| formula | symmetry | case | expt. | method | remark | highest phonon wavenumber at q = 0 (without LO–TO splitting) [cm^-1] |
|---|---|---|---|---|---|---|
| rock-salt InP | Fm$\bar{3}$m | - | InP (F-43m): highest zone-centre phonon 304 cm⁻¹ (at room temperature, by Raman scattering, on a single crystal) | r²SCAN | without LO-TO splitting | 159 |
| Si$_4$C$_3$Ge | I$\bar{4}$2m | - | - | PBEsol | without LO-TO splitting | 736 |
| RbI | P6$_3$/mmc | - | RbI (Fm-3m): highest zone-centre phonon 76 cm⁻¹ (film, far-infrared transmission) | r²SCAN | without LO-TO splitting | 91 |
| Bi2TeS | R3m | - | - | PBEsol | without LO-TO splitting | 154 |
| FeCo$_4$Mn | P3m1 | - | - | r²SCAN | without LO-TO splitting | 301 |
| CrB-type SrSi | Cmcm | - | - | HSE06 | without LO-TO splitting | 353 |
| NbNiSn | F$\bar{4}$3m | at 1.5 GPa | - | PBEsol | without LO-TO splitting | 228 |
| Hf$_2$Ta$_2$CN | Cmmm | - | - | PET-OMAD-S (machine-learned potential) | without LO-TO splitting | 722 |